Simulation summary

PET-MAD-S 1.6 (machine-learned potential) gives In₆BAs₇ (R3m, #160) a volume of 26.4 Å³/atom.

DFT (r2SCAN) predicts that SrMoF₆ (P312, #149) has a volume of 16.8 Å³/atom.

DFT-PBEsol predicts that IrGaGe (F4̄3m, #216) has a volume of 17.0 Å³/atom.

DFT (r2SCAN) predicts that Sr2Ga2Si2PN5 (P1) has a volume of 14.2 Å³/atom.

WC predicts that Li₂ZnSiS₄ (I4̄2m, #121) has a volume of 19.0 Å³/atom.

PET-MAD-S 1.6 (machine-learned potential) gives TaNbSiGe (Pmm2, #25) a volume of 16.3 Å³/atom.

revTPSS predicts that V₂CuAl (P4/mmm, #123) has a volume of 12.9 Å³/atom.

WC predicts that AgPt2Ga (I4/mmm) has a volume of 15.2 Å³/atom.

r2SCAN+rVV10 gives Sc₂STeSe (P2/m, #10) a volume of 24.6 Å³/atom.

PET-OMAD-S (machine-learned potential) gives RbMgAuSe2 (Cmme) a volume of 27.4 Å³/atom.

Experimentally, BaTe (Fm-3m) has a volume of 42.62 Å³/atom (diffraction). r2SCANh predicts that BaTe (Pm-3m) has a volume of 38.0 Å³/atom.

hybrid DFT (HSE06) gives ordered AlP₀.₆Sb₀.₄ (R3m, #160) a volume of 23.8 Å³/atom.

Experimentally, Sc6WO12 (R-3) has a volume of 11.64 Å³/atom (diffraction). MS1 predicts that Sc₆WO₁₂ (R3̄, #148) has a volume of 11.6 Å³/atom.

Experiment gives unstrained Ga2Se2Te (I41md) a volume of 28.26 Å³/atom (diffraction). r2SCANh gives Ga₂Se₂Te (I4₁md, #109) (biaxially strained by -3% in the (110) plane) a volume of 27.9 Å³/atom.

HISS predicts that Y₅In (P4/mmm, #123) has a volume of 32.1 Å³/atom.

As measured, GaNbO4 (C2) has a volume of 12.59 Å³/atom (diffraction). SevenNet-l3i5 (machine-learned potential) predicts that gallium orthoniobate (C2/m, #12) has a volume of 13.0 Å³/atom.